DFT results

We ran SevenNet-0 (machine-learned potential) on neutral oxygen in an interstitial position (O_i) in TiN (32-atom cell, Ti-rich) and found that its defect formation energy is 1.13 eV.

We ran PBEsol on a 2D sheet of Pt6TeSe10S and found that its heat of formation is -0.36 eV/atom.

When an aluminum substitutional on silicon (Al_Si) in ordered Ge0.8Si0.2 (R-3m) (1 in 14) is calculated with WC, the calculated largest spacing between adjacent energy levels near the Fermi level is 0.271 eV and the calculated energy gap between occupied and unoccupied states is 0.000 eV. Experiment gives undoped Ge0.8Si0.2 (alloy, Fd-3m) a band gap of 0.86 eV (single crystal).

We ran PBEsol on a (010)-oriented surface of ordered W0.5Mo0.5Si2 (Cmmm) (7.8 Å film) and found that its E_surf is 2.65 J m⁻².

We ran PBE+D3(BJ) on a 2D sheet of TiSSe (P-3m1) (1 layer) and found that its energy of cleavage is 0.47 J m⁻².

When InGa3Te2Se2 (P3m1) is calculated with vdW-DF-C09, the calculated largest spacing between adjacent energy levels near the Fermi level is 0.331 eV and the calculated energy gap between occupied and unoccupied states is 0.331 eV.

When C substituting for N (next to 3 Ge) in Ge3Si3N8 (R3) (1 in 16) is calculated with PBE, the total spin moment per cell is 1 μ_B and the largest single-site spin moment (m_max) is 0.415 μ_B.

When a neutral aluminum vacancy (V_Al) in InAlPSb (Pmm2) (32-atom cell, from the pure elements) is calculated with LDA (remark: doubtful: it includes the strain energy of another functional's geometry), the defect formation energy is 3.13 eV.

We ran HSE06 on a neutral silicon vacancy (V_Si) (site 8 of 8) in GeSi2 (Cm) (36-atom cell) and found that its largest single-site spin moment (m_max) is 0.000 μ_B.

When zeta-Fe2N is calculated with PBEsol, the D(E) averaged from about 0.4 eV below to about 0.4 eV above EF is 0.997 states/eV per atom, the electron spin polarization in an energy window around EF is -50.82 % and the largest single-site spin moment (m_max) is 1.545 μ_B. When it is measured, the ordered moment is 0.06 μB (for Fe, average moment per Fe).

We ran HSE06@PBE on a 2D sheet of In5GaSe3Te2S (remark: doubtful) and found that its E_vac − E_VBM is 6.05 eV.

When a (10-10)-oriented surface of TlSe (P63/mmc) (4.5 Å film) is calculated with PBE+D3(BJ), the work function is 5.29 eV.

We ran PBE on a neutral Al vacancy in In2AlNP2 (P3m1) (24-atom cell) (remark: doubtful) and found that its total spin moment per cell is 0.034 μ_B and its largest single-site spin moment (m_max) is 0.002 μ_B.

When neutral nitrogen in an interstitial position (N_i) in WMoCuAl5 (Cmmm) (under +1.5% of biaxial strain in the (110) plane (on the ordered crystal's own axes), 32-atom cell) is calculated with PBE, the D(E) averaged from about 0.4 eV below to about 0.4 eV above EF is 0.222 states/eV per atom.

When TaMoS2Se2 (R3m) is calculated with r2SCAN+D3(BJ), the unit-cell parameter a is 3.315 Å and the c is 37.32 Å.

When a sheet of WMoSe4 (Pmma) (1 layer) is calculated with LDA (remark: doubtful: it includes the strain energy of another functional's geometry), the heat of formation is -0.61 eV/atom.

When ordered Si2.5Ge0.5N4 (R-3m) is calculated with PBEsol, the energy relative to the composition-weighted average of Ge3N4 and Si3N4 in their Fd-3m forms is 33.72 meV per atom.

When a film, in (100) orientation, of MgZn2Te3 (about 11 Å thick ({110} on the underlying cubic axes), with Se for the outermost Te) is calculated with HSE06, the conduction band minimum below the vacuum level is 3.50 eV.

We ran PBE on a (010)-oriented surface of CdHg2Zn3Se6 (Cm) (12.7 Å film) and found that its average distance from each atom to its closest neighbor is 2.504 Å, its geometric slab thickness excluding atomic radii is 11.27 Å and its shortest interatomic distance is 2.423 Å.

We ran MEAM (force field) on Mn2Fe3 (Fmmm) and found that its isotropic shear modulus μ (Hill approximation) is 71.98 GPa, its Hill-averaged Young's modulus is 187.7 GPa, its νH is 0.304, its polycrystalline P-wave velocity is 5.752 km s⁻¹, its polycrystalline transverse sound velocity is 3.055 km s⁻¹ and its elastic Debye temperature θD is 444.6 K.

When a neutral silicon vacancy (V_Si) in low cristobalite (SiO2) (24-atom cell, Si-rich) is calculated with rVV10 (remark: doubtful: it includes the strain energy of another functional's geometry), the defect formation energy is 15.31 eV.

We ran LDA+SOC on a sheet of CuAlSe2 (Amm2) (1 layer) (remark: doubtful) and found that its work function is 4.68 eV.

We ran PBEsol on a neutral nitrogen vacancy (V_N) in ordered Ta0.5Nb0.5N (P-6m2) (36-atom cell) and found that its average nearest-neighbor outward relaxation at the defect site is -0.008 Å and its largest displacement of a host atom is 0.044 Å.

When CuO (P42/mmc) is calculated with PBE+D3(BJ), the D(E) averaged from about 0.2 eV below to about 0.2 eV above EF is 0.553 states/eV per atom and the Fermi-surface average of vF is 2.995 10⁵ m/s.

When a (001)-oriented surface of LiScO2 (P41212) (6.6 Å film) is calculated with rSCAN, the E_vac − E_VBM is 5.26 eV.

We ran PBEsol on Br substituting for S (4-fold site) in Ag5PS4Cl2 (Amm2) (1 in 12) and found that its substitution energy is 0.77 eV.

When a silicon substitutional on phosphorus (Si_P) (site 2 of 2) in ordered GaP0.875As0.125 (F-43m) (14.3% Si) is calculated with PBE, the unit-cell parameter a is 11.11 Å, the average of the 4 shortest interatomic distances from the doping site is 2.395 Å and the ΔV/V (per-atom volumes) is 1.062 %.

When neutral copper in an interstitial position (Cu_i) in ordered Ge0.3Si0.7 (Cm) (30-atom cell, Si-rich) is calculated with SevenNet-l3i5 (machine-learned potential), the defect formation energy is 1.11 eV.

We ran LDA on a (11-20)-oriented surface of Li5TlIn (R3m) (9.1 Å film) and found that its work function is 3.70 eV.

When a neutral N interstitial in Zr3TiN2 (Amm2) (24-atom cell, from the pure elements) is calculated with PET-OMat-S (machine-learned potential), the defect formation energy is -2.73 eV.

We ran optB88-vdW on a neutral selenium vacancy (V_Se) (site 3 of 4) in WMoSe2S2 (P3m1) (36-atom cell, from the pure elements) (remark: doubtful: it includes the strain energy of another functional's geometry) and found that its defect formation energy is 2.47 eV.

When a (110)-oriented surface of HfZrZn (I4mm) (11.4 Å film) is calculated with PBE, the calculated bandgap is 0.00 eV.